Computed values

## InGaSSe (R3m)
HSE06@PBE results
calculated smallest direct gap: 1.345 eV

## Rb2PNO6 (Pm)
SevenNet-0 (machine-learned potential) results
volume: 20.6 Å³/atom

## WMoO$_6$ (P2$_1$), (001) plane strained biaxially by -1%
DFT-r2SCAN results
remark: doubtful
electron effective mass: 0.84 m_e

## WMoS$_4$ (Pm)
GW (G₀W₀@PBE) results
calculated band gap: 1.24 eV
experiment: WMoS4 (alloy, P63/mmc): band gap = 1.4 eV (photoluminescence at ambient conditions)

## rutile SnO$_2$
DFT-PBE results
volume: 12.6 Å³/atom
experiment: volume = 11.91 Å³/atom (diffraction)

## CaZrCSe (P3m1)
vdW-DF results
volume: 27.3 Å³/atom

## SrCaRuO$_4$ (I4mm)
DFT-PBEsol results
lattice constant a: 3.802 Å
lattice constant c: 12.38 Å
density: 5.431 g/cm³
mean distance to the nearest neighbour: 2.058 Å

## In$_2$NP (P$\bar{6}$m2)
r²SCAN+rVV10 results
remark: doubtful
density of states within about 0.2 eV of the Fermi level: 0.134 states/eV per atom